DFT results

When tantalum monosulfide (P6$_3$/mmc, no. 194) is calculated with DFT (r2SCAN), the compression modulus is 209 GPa.
When Ni$_2$AgCuAl$_6$ (P3m1, no. 156) is calculated with DFT (PBEsol), the volume per atom is 14.7 Å^3/atom.
When ZrSeTe (I212121) (+1% uniaxial strain along [010]) is calculated with hybrid DFT (HSE06), the calculated band-gap energy is 1.76 eV.
When Os$_2$Co$_3$Ge (P$\bar{3}$m1, no. 164) is calculated with BEEF-vdW (remark: doubtful), the volume per atom is 12.6 Å^3/atom.
We ran evGW0@r2SCAN on Mg2CdZnTe4 (Cm) (-1% uniaxial strain along [001]) and found that its calculated lowest direct bandgap is 2.769 eV.
We ran BEEF-vdW on SnPd$_2$SbBi$_2$ (Cm, no. 8) (remark: doubtful) and found that its density of states within about 0.2 eV of the Fermi energy is 0.523 states/eV per atom.
We ran GW (G₀W₀@r2SCAN) on anti-Ruddlesden–Popper Ca$_4$As$_2$O (I4/mmm, no. 139) and found that its calculated band-gap energy is 2.44 eV.
When Fe$_5$Pt$_3$ (I4/mmm, no. 139) is calculated with PBEsol+DMFT, the highest long-lived on-site d-electron moment in the paramagnetic (PM) phase is 2.518 Bohr magnetons and the maximum equal-time d-shell moment is 2.779 Bohr magnetons.
When Cd$_3$BiCl$_3$ (Pm, no. 6) is calculated with DD-PBE0 (remark: doubtful: the cells may differ in a second way, such as a distortion that only some of them made, so their differences needn't come from the stated change), the calculated lowest direct bandgap is 1.478 eV.
We ran DFT (r2SCAN) on TiMoRu$_2$ (P4/mmm, no. 123) (ε$_{biax}$ = +0.8% in the (100) plane) and found that its volume per atom is 14.7 Å^3/atom.
We ran r2SCAN+rVV10 on Ge$_2$H$_{12}$B$_2$N$_2$ (P2$_1$/c, no. 14) and found that its electron effective mass is 0.71 m0.
When Sn$_3$Mn$_3$Se$_2$Te$_4$ (P3m1, no. 156) is calculated with hybrid DFT (HSE06), the magnetic moment per atom is 1.21 μB per atom.
We ran DFT (r2SCAN) on MgIn$_2$P$_2$ (P6$_3$/mmc, no. 194) and found that its lattice parameter a is 3.932 Å, its c lattice constant is 17.01 Å, its mass per unit volume is 4.607 g/cm3 and its mean nearest-neighbour (NN) spacing is 2.635 Å.
When C$_{12}$H$_4$Cl$_4$S$_4$ (P2$_1$/c, no. 14) (3 GPa) is calculated with r2SCAN+D3(BJ), the maximum first-shell C–neighbour separation r$_{max}$ is 1.412 Å and the volumetric strain is -13.20 %.
When Sc4NiPd2Zn (R-3m) is calculated with DFT (PBEsol), the compression modulus is 112 GPa.
When C$_{38}$H$_{22}$ (P2$_1$/c, no. 14) (0.5 GPa) is calculated with TASK, the calculated lowest direct bandgap is 1.631 eV.
We ran DFT (PBEsol) on Hf2Zr2CN3 (P3m1) and found that its lowest Γ-point phonon frequency excluding acoustic modes (imaginary reported as negative) is 93.87 cm⁻¹.
We ran r2SCAN+D3(BJ) on C$_4$H$_4$I$_2$ZnN$_2$ (C2/c, no. 15) and found that its compression modulus is 17 GPa.
We ran optB88-vdW on LuSi2 (I41/amd) and found that its formation energy is -0.34 eV per atom.
When HfNiGe (P4/nmm, no. 129) is calculated with optB88-vdW, the density of states within about 0.2 eV of the Fermi energy is 0.431 states/eV per atom.
When Nb$_3$Ru (Pm$\bar{3}$n, no. 223) (+1% strain along the [111] axis, no transverse cell relaxation) is calculated with hybrid DFT (HSE06), the density of states within about 0.2 eV of the Fermi energy is 0.558 states/eV per atom, the strain energy is 1.516 meV atom⁻¹ and the uniaxial tensile stress (negative in compression) is 2.899 GPa.
When V$_4$CdO$_{10}$ (Amm2, no. 38) (ε_[001] = +0.75%, uniaxial) is calculated with hybrid DFT (HSE06) (remark: doubtful), the calculated band-gap energy is 1.64 eV.
When zinc-blende aluminium arsenide (ε$_{biax}$ = -3% in the (001) plane) is calculated with GFN1-xTB (tight binding), the strain energy is 10.56 meV atom⁻¹ and the mean biaxial stress (tension positive) is -2.723 GPa.
We ran MACE-MPA-0 (machine-learned potential) on TiW$_8$ (I4/mmm, no. 139) and found that its VRH shear modulus G is 135.9 GPa, its polycrystalline Young's modulus (Hill) is 358.9 GPa, its single-crystal elastic constant C11 is 535.4 GPa, its single-crystal elastic constant C12 is 230.9 GPa, its single-crystal elastic constant C13 is 229.5 GPa and its single-crystal elastic constant C33 is 550.0 GPa.
In experiments on C14H10 (P21) at ambient pressure, the volume is 10.09 Å³/atom (diffraction). When phenanthrene (C$_{14}$H$_{10}$) (1.5 GPa) is calculated with HSE06+D3(BJ), the volume per atom is 8.6 Å^3/atom.
When SnTiH6 (Fm-3m) is calculated with DFT (LDA), the magnetic moment per atom is 0.20 μB per atom.
When Co$_3$Ni$_3$Al$_5$Ge (Cmm2, no. 35) is calculated with DFT (PBEsol), the density of states within about 0.4 eV of the Fermi energy is 0.516 states/eV per atom, the spin polarization near the Fermi level is 0.57 % and the maximum local spin moment is 0.509 Bohr magnetons.
We ran r2SCAN+D3(BJ) on OCl2 (I41/amd) (at 2 GPa) (remark: doubtful) and found that its harmonic mean of the directional hole effective masses is 1.710 m0.
When CeAg3As2 (P-3m1) is calculated with DFT (PBEsol), the magnetic moment per atom is 0.15 μB per atom.
When MgMoMn2B4 (Pmmm) is calculated with OFR2, the volume per atom is 9.5 Å^3/atom.
We ran DFT (PBEsol) on Nb2SiC (P63/mmc) (+1% biaxial strain in the (0001) plane) and found that its volume per atom is 13.7 Å^3/atom.
We ran HSE06+D3(BJ) on urea phase IV (CH$_4$N$_2$O) (2 GPa) and found that its lowest Γ-point phonon frequency excluding acoustic modes (imaginary reported as negative) is 95.31 cm⁻¹.